First-principles data

- Ta2AlC MAX phase: HSEsol (remark: the same as without the splitting, since it is a metal in HSEsol) highest phonon at Γ with LO-TO splitting 705 cm⁻¹
- CsCl-type YIr: rev-vdW-DF2 net moment 0.00 μB/atom
- K2PdSe10 (Pbam, orthorhombic): HSE06+D3 energy of formation -0.45 eV/atom
- chalcopyrite zinc silicon arsenide, based on the r2SCAN crystal structure: r²SCAN with independent particles and G0W0's gap electronic permittivity 10.1; vs experiment: electronic permittivity 10.475 (along c)
- zincblende gallium phosphide (F-43m, cubic): revTPSS lattice constant a 5.469 Å; vs experiment: a = 5.449 Å (cubic, 300 K)
- ZB gallium arsenide: revPBE+D3 highest phonon at Γ with LO-TO splitting 288 cm⁻¹, LO phonon at Γ 288 cm⁻¹; vs experiment: zone-centre LO phonon 291 cm⁻¹ (zincblende, 298 K, infrared reflectivity)
- corundum-type chromium(III) oxide: SCAN (remark: in its own antiferromagnetic order) net moment 0.00 μB/atom
- α-tungsten monoboride: PBE isotropic shear modulus 202 GPa, isotropic Young's modulus 507 GPa, isotropic Poisson's ratio 0.254, elastic constant C11 558 GPa, elastic constant C12 235 GPa, elastic constant C13 234 GPa; vs experiment: WB (β, orthorhombic Bf CrB-type, Cmcm): Young's modulus 608 GPa
- LiSrBO3 (P2_1/c, monoclinic): PBE lattice constant a 6.659 Å, lattice constant b 6.691 Å, lattice constant c 7.872 Å, cell angle β 123.83 degrees; vs experiment: a = 6.476, b = 6.684 Å (diffraction, on the paper's own axes)
- eta-TiNi3 (P6_3/mmc, hexagonal): PBE0 isotropic shear modulus 108 GPa, isotropic Young's modulus 278 GPa, isotropic Poisson's ratio 0.285, elastic constant C11 374 GPa, elastic constant C12 146 GPa, elastic constant C13 130 GPa
- Be3Al2Si6O18 (P6/mcc): r2SCAN electronic permittivity 2.42
- spinel cadmium indate: rVV10 volume 14.6 Å³/atom; vs experiment: volume 13.75 Å³/atom (diffraction)
- Na2Ti3O7 (P21/m): r2SCAN lattice constant a 8.587 Å, lattice constant b 3.791 Å, lattice constant c 9.152 Å, cell angle β 101.74 degrees
- Mn3Ta2O8 (I4_1/a, tetragonal): revPBE+D3 (remark: D3 may have made this false) volume 11.9 Å³/atom; vs experiment: volume 11.81 Å³/atom (100 K, diffraction)
- double perovskite barium magnesium tungstate (Fm-3m, cubic): r2SCAN (remark: without LO-TO splitting) top optical phonon 811 cm-1; vs experiment: highest zone-centre phonon 817 cm⁻¹ (ordered perovskite, nu1 mode of WO6 octahedron, Raman)
- zincblende cadmium telluride (F-43m, cubic), r2SCAN+rVV10 optimized structure: PBEsol (remark: on the structure from r²SCAN+rVV10) electronic permittivity 9.15; vs experiment: electronic permittivity 7.1